Computed values

r²SCAN run on Cs2S2O6 (P6_3mc) finished: volume = 20.4 Å³ per atom [measured: volume = 20.19 Å³/atom (diffraction)]
r²SCAN run on ThCr2Si2-type SmIr2Si2, H_i defect (remark: 4f moments left out) finished: binding energy of one added H atom = -0.63 eV, volume that one added H atom takes up = 1.9 Å³, change of the cell's net moment with one H atom added = 0.00 μB
r2SCAN+rVV10 run on layered Cs3Sb2I9 finished: volume = 45.1 Å³ per atom [measured: volume = 46.04 Å³/atom (diffraction)]
HSE run on PrWN3 (R3c) (remark: 4f levels left out) finished: calculated band gap = 2.19 eV
an optimally tuned hybrid (PBE-based, with a spin-orbit correction) run on ilmenite-type TlSbO3 finished: calculated excess of the least direct gap over the band gap, by the optimally tuned hybrid = 0.30 eV
HSE06+D3 run on SiPS (Pnna) finished: calculated least direct gap = 3.09 eV, density = 2.53 g/cm³, energy above competing phases = 66 meV/atom
GGA-PBEsol run on Pd/H/2-layer Si/GaAs(110) finished: log10 of the density of mid-gap states = 13.82 per eV and cm², work of separation = 2.80 J/m²
VASP (mBJ) run on 0.5 µm Ga4AsP3 film with a doping density of 1 × 10^15 cm^-3 finished: breakdown voltage = 28.3 V, electrons' drift velocity at breakdown = 0.599 10⁷ cm/s, field at which holes ionise 10⁴ times per cm = 0.495 MV/cm
r²SCAN run on Pd3Te2 (Cmcm) finished: net magnetic moment = 0.00 μB per atom
r²SCAN run on BaGdPt2 (Pmmn) (remark: the magnetic order is undecided) finished: net magnetic moment = 1.81 μB per atom
r²SCAN run on TbTc2Si2 (I4/mmm), (116) surface plane finished: surface energy = 1.83 J/m²
r2SCAN+rVV10 run on TlSe-type In0.5Ga0.5Te (I4/mcm), (110) surface plane, a different cut finished: surface energy = 0.50 J/m²
r²SCAN run on Li2BeO2 (I-42d), (103) surface (remark: may be polar) finished: surface energy = 0.99 J/m²
VASP (RPBE) run on Pt/Re/Ir(111) surface strained by +1.2% and held at 150 °C finished: d-band centre = -2.80 eV, lowest exchange energy with the second layer = 0.58 eV, CO adsorption energy = -1.13 eV, M-CO stretch of atop CO = 459 cm⁻¹, C-O stretch of atop CO = 2070 cm⁻¹
DD-r2SCANH with spin-orbit coupling run on NaBiF4 (P4/mmm) finished: excess of the least direct gap over the band gap by DD-r2SCANH = 1.37 eV
r2SCAN+rVV10 run on LiInO2 (Pna2_1), (010) surface plane finished: semilocal ionisation energy = 6.72 eV, semilocal electron affinity = 4.58 eV
PBE electron-phonon scattering with PBE bands corrected to HSE06, in an energy-diffusion equation run on 10-µm-thick wurtzite GaN drift layer doped at 7×10¹⁵ cm⁻³ finished: electrons' drift velocity at breakdown = 1.07 10⁷ cm/s
r²SCAN run on ThOsIrSiP (P4/nmm) finished: density = 13.03 g/cm³, cohesive energy = 6.83 eV/atom, states at Fermi level = 0.463 per eV per atom
r2SCAN+rVV10 run on SrMgP2O7 (P-1) finished: net magnetic moment = 0.00 μB per atom
Golden-rule ionisation rates on PBE orbitals with energies corrected to HSE06 run on 10 µm of 3C-Al3GaN4, doped to 2e15 cm⁻³ finished: holes' ionisation threshold = 5.41 eV
HSE06 with charge correction, and PBE+U band edges corrected to HSE06 run on Ba in Al18Ga18N36 finished: level above the valence edge = 1.590 eV
r2SCAN+rVV10 run on Cs2K2Pt2B (I4/mmm) finished: volume = 44.8 Å³ per atom
VASP (r2SCAN) run on InP doped with zinc to a concentration of 1.1×10¹⁵ cm⁻³ at a strain of +0.51% (remark: the next with an even envelope) finished: splitting to the next level = 23.7 meV
GGA-PBE run on Cs2Pt (P6_3/mmc) finished: density = 6.33 g/cm³, cohesive energy = 2.31 eV/atom